| Compound | Space group | Method | Result | expt. |
|---|---|---|---|---|
| LaAu | Pnma | r2SCAN+rVV10 | cell length a 7.590 Å; lattice constant b 4.841 Å; lattice constant c 5.905 Å | a = 7.605 Å (single crystal, 295 K, single-crystal X-ray diffraction, on the paper's own axes) |
| Nb₄AlC₃ MAX phase | - | PBE0 | cell length a 3.126 Å; lattice constant c 24.116 Å | a = 3.13, c = 24.12 Å |
| URu₂Si₂ | I4/mmm | r2SCAN+D4 | cell length a 4.153 Å; lattice constant c 9.521 Å | a = 4.127 Å |
| Fe₂As | P4/nmm | DFT (PBE) | cell length a 3.626 Å; lattice constant c 5.846 Å | a = 3.627, c = 5.973 Å (Cu2Sb type) |
| Tl2Cu2SnS4 | Ibam | OFR2 | cell length a 5.225 Å; lattice constant b 11.394 Å; lattice constant c 13.456 Å | a = 5.379, b = 11.268, c = 13.413 Å (175 K, diffraction, on the paper's own axes) |
| Li₂SiO₃ | Cmc2₁ | LAK | cell length a 9.355 Å; lattice constant b 5.379 Å; lattice constant c 4.687 Å | a = 9.36, b = 5.395, c = 4.675 Å (diffraction, on the paper's own axes) |
| rock-salt SrO | - | DFT (PBEsol) | cell length a 5.122 Å | a = 5.16 Å (powder, X-ray diffraction) |
| monoclinic WO₃ | P2₁/c | LAK | cell length a 7.330 Å; lattice constant b 7.564 Å; lattice constant c 10.612 Å; crystallographic angle β 132.71 ° | a = 7.297, b = 7.528, c = 7.68 Å (monoclinic, powder, P21/n setting, XRD Rietveld refinement, on the paper's own axes) |